{"compound": "monoclinic ordered Ge0.5Si2.5N4", "space_group": "Pm", "method": "HSE06@PBE", "calculated energy band gap [eV]": 5.42}
{"compound": "Cs2PtCl4", "space_group": "P4/mmm", "method": "PET-OMAD-S (machine-learned potential)", "lowest ω_opt(Γ) (< 0 if imaginary) [cm⁻¹]": 52.72}
{"compound": "orthorhombic FeMg3Si2O8", "space_group": "Pmc2_1", "system": "+1.5% strain applied along the [010] axis", "method": "GGA-PBEsol", "net magnetic moment μ [μ_B/atom]": 0.29}
{"compound": "hexagonal ordered Sc0.25Ga0.75N", "space_group": "P-6m2", "system": "under 4.5 GPa", "method": "LDA", "calculated Eg (direct) [eV]": 1.395}
{"compound": "monoclinic Lu4O3S3", "space_group": "Cm", "method": "GGA-PBE", "formation energy per atom [eV atom⁻¹]": -2.68}
{"compound": "TiO2-II", "space_group": "Pbcn", "method": "LAK", "remark": "doubtful", "effective mass of electrons [m_e]": 2.15, "observed": "TiO2 (anatase, I41/amd): electron mass 1 m_e (smallest effective mass, slightly oxygen-deficient)"}
{"compound": "rhombohedral BiSbSeTe2", "space_group": "R3m", "method": "PBE+D3", "remark": "doubtful: the gap is so narrow that the bands may be crossed or inverted", "calculated energy band gap [eV]": 0.14}
{"compound": "MnZn3", "space_group": "P4/mmm", "system": "-0.8% biaxial strain in the (001) plane", "method": "GGA-PBE", "calculated energy band gap [eV]": 0.00}
{"compound": "tetragonal SnTiCa2O6", "space_group": "P4/mmm", "method": "r²SCAN", "calculated Eg (direct) [eV]": 2.837}
{"compound": "Bi3SbSe3Te3", "space_group": "Cm", "system": "+2% biaxial strain in the (001) plane", "method": "GFN1-xTB (tight binding)", "strain energy per atom [meV/atom]": 3.495, "avg. in-plane stress (+ = tension) [GPa]": 0.979}
{"compound": "osbornite (TiN)", "system": "[110]–[001] shear strain: +5.4%", "method": "GFN1-xTB (tight binding)", "remark": "without LO-TO splitting", "maximum zone-center phonon frequency (no LO-TO splitting) [cm⁻¹]": 291}
{"compound": "HfTi3N4", "space_group": "P4/mmm", "method": "GGA-PBE", "unit-cell parameter a [Å]": 3.075, "cell parameter along the c axis [Å]": 8.658, "mass density [g/cm3]": 7.669, "⟨dNN⟩ [Å]": 2.106, "distance from titanium to the closest atom in its first coordination shell [Å]": 2.044, "largest Ti–ligand distance in the first coordination shell [Å]": 2.285}
{"compound": "orthorhombic Li2K4AsP", "space_group": "Amm2", "method": "optB88-vdW", "V/N [Å^3/atom]": 29.2}
{"compound": "Co2Pt3Ni", "space_group": "C2/m", "system": "-1.5% biaxial strain in the (001) plane", "method": "LDA", "net magnetic moment μ [μ_B/atom]": 0.85}
{"compound": "trigonal Sn2AuPd", "space_group": "P-3m1", "system": "+0.75% strain applied along the [0001] axis", "method": "GGA-PBE", "unit-cell parameter a [Å]": 4.229, "cell parameter along the c axis [Å]": 5.721, "mass density [g/cm3]": 10.13, "⟨dNN⟩ [Å]": 2.805, "distance from palladium to the closest atom in its first coordination shell [Å]": 2.786, "largest Pd–ligand distance in the first coordination shell [Å]": 2.861}
{"compound": "MoCo2", "space_group": "Fd-3m", "system": "+2.4% biaxial strain in the (001) plane, other dimensions held", "method": "PET-OMat-S (machine-learned potential)", "strain energy per atom [meV/atom]": 19.41, "avg. in-plane stress (+ = tension) [GPa]": 10.40}
{"compound": "orthorhombic Ir2W3Ti3", "space_group": "Pmm2", "system": "ε_biax = -2.4% in the (001) plane", "method": "MACE-MPA-0 (machine-learned potential)", "V/N [Å^3/atom]": 15.0}
{"compound": "monoclinic Nb2TaSe6", "space_group": "C2/m", "system": "ε_biax = -3% in the (001) plane", "method": "PBE+D3(BJ)", "unit-cell parameter a [Å]": 17.36, "b-axis length [Å]": 3.327, "cell parameter along the c axis [Å]": 6.226, "mass density [g/cm3]": 7.764, "⟨dNN⟩ [Å]": 2.563, "distance from niobium to the closest atom in its first coordination shell [Å]": 2.556}
{"compound": "tetragonal Ni9PtFe2", "space_group": "P4/mmm", "system": "+4.5% biaxial strain in (100), no Poisson relaxation", "method": "MACE-MPA-0 (machine-learned potential)", "strain energy per atom [meV/atom]": 58.39, "avg. in-plane stress (+ = tension) [GPa]": 15.97}
{"compound": "Cd2MgZnS4", "space_group": "P2221", "method": "GGA-PBEsol", "V/N [Å^3/atom]": 22.7}
{"compound": "monoclinic RuW3", "space_group": "P2/m", "system": "[010]–[100] shear strain: +3.6%", "method": "r²SCAN", "⟨dNN⟩ [Å]": 2.675, "distance from ruthenium to the closest atom in its first coordination shell [Å]": 2.701, "largest Ru–ligand distance in the first coordination shell [Å]": 2.749}
{"compound": "sphalerite ZnTe", "method": "GGA-PBE", "V/N [Å^3/atom]": 29.3, "observed": "volume 28.08 Å³/atom (diffraction)"}
{"compound": "GaSe", "system": "sheet", "method": "HSE06", "CBM depth below vacuum [eV]": 3.40}
{"compound": "WMoO6", "space_group": "P21", "method": "GGA-PBEsol", "formation energy per atom [eV atom⁻¹]": -2.12}
{"compound": "cubic AlN", "space_group": "Fm-3m", "system": "under 3 GPa", "method": "GGA-PBEsol", "unit-cell parameter a [Å]": 4.030, "mass density [g/cm3]": 4.160, "⟨dNN⟩ [Å]": 2.015, "distance from nitrogen to the closest atom in its first coordination shell [Å]": 2.015, "largest N–ligand distance in the first coordination shell [Å]": 2.015, "relative volume variation [%]": -1.104, "observed": "AlN (point group 6mm, P63mc) at ambient pressure: density 3.26 g/cm³; AlN (rocksalt, Fm-3m) at ambient pressure: a = 4.04 Å"}
{"compound": "rhombohedral MoTi", "space_group": "R-3m", "system": "under 1.5 GPa", "method": "GGA-PBE", "V/N [Å^3/atom]": 16.2}
{"compound": "Ti2CO", "space_group": "R-3m", "system": "+2% biaxial strain in the (11-20) plane", "method": "GGA-PBE", "calculated energy band gap [eV]": 0.00}
{"compound": "LaLuV2O8", "space_group": "I-4m2", "method": "PET-MAD-S 1.6 (machine-learned potential)", "C44 [GPa]": 39.85, "isotropic Poisson ratio (VRH)": 0.349, "polycrystalline longitudinal sound velocity [km/s]": 5.597, "transverse acoustic velocity vT in polycrystalline form [km/s]": 2.694, "elastic-constant Debye temperature TD [K]": 374.6}
{"compound": "rhombohedral SnPbF4", "space_group": "R-3m", "method": "GGA-PBEsol", "formation energy per atom [eV atom⁻¹]": -2.24}
{"compound": "rhombohedral ordered InP0.75As0.25", "space_group": "R-3m", "method": "GGA-PBEsol", "unit-cell parameter a [Å]": 3.891, "cell parameter along the c axis [Å]": 38.26, "mass density [g/cm3]": 6.225, "⟨dNN⟩ [Å]": 2.732}
{"compound": "orthorhombic VMnSr2O6", "space_group": "Pmm2", "system": "at the lattice parameters of Ba2MnVO6", "method": "GGA-PBE", "net magnetic moment μ [μ_B/atom]": 0.36}
{"compound": "monoclinic GeSiS2Se2", "space_group": "C2", "system": "-0.5% strain applied along the [001] axis", "method": "LDA", "static dielectric constant ε0": 10.1}